Within HISS, tetragonal MnRe3Ga4Si4 (I4mm, #107) is found to have an atomic volume of 13 Å^3/atom.
Within r²SCAN+rVV10, ZrSSe (P3m1) is found to have an atomic volume of 24 Å^3/atom.
B19 VPt (Pmma) was studied in DFT-HSE06, where its atomic volume equals 14 Å^3/atom. As measured, VPt (P4/mmm) has a volume of 14.08 Å³/atom (diffraction).
fcc Pd (uniaxial [111] strain of -0.8%) was studied in MACE-MPA-0 (machine-learned potential), where its atomic volume equals 15 Å^3/atom. Experiment gives unstrained Pd (Fm-3m) a volume of 14.71 Å³/atom (diffraction).
monoclinic CrMoAu10 (C2/m, #12) was studied in DFT-r2SCAN, where its atomic volume equals 17 Å^3/atom.
tetragonal TaGa2 (P4/mmm, #123) was studied in TPSS, where its atomic volume equals 20 Å^3/atom.
rhombohedral Sc2LiCuO4 (R-3m, #166) (2/2 superlattice) was studied in DFT-r2SCAN, where its atomic volume equals 13 Å^3/atom.
wulfenite (PbMoO4) (I41/a) was studied in r²SCAN+SOC, where its atomic volume equals 15 Å^3/atom. When it is measured, the volume is 14.90 Å³/atom (diffraction).
Within PBEsol+D3(BJ), trigonal RbZnInBr6 (P312, #149) is found to have an atomic volume of 32 Å^3/atom.
Within SevenNet-0 (machine-learned potential), Sc2S2O6ClF (Pm) is found to have an atomic volume of 16 Å^3/atom.
tetragonal Ti3Al (I4/mmm, #139) was studied in DFT-PBEsol, where its atomic volume equals 16 Å^3/atom. Experiment gives Ti3Al (P63/mmc) a volume of 16.72 Å³/atom (300 K, diffraction).
NbTi2C2N (P3m1) was studied in SCAN, where its atomic volume equals 10 Å^3/atom.
Within rVV10, orthorhombic LuScS2BrCl (Pmm2, #25) is found to have an atomic volume of 26 Å^3/atom.
ScTiN (P-6m2) was studied in MS1, where its atomic volume equals 14 Å^3/atom.
Within optPBE-vdW, BaMgIn2 (Fm-3m) is found to have an atomic volume of 31 Å^3/atom.
xenotime YPO4 (I41/amd) was studied in DFT (LDA), where its atomic volume equals 12 Å^3/atom. In the lab, it shows a volume of 11.87 Å³/atom (diffraction).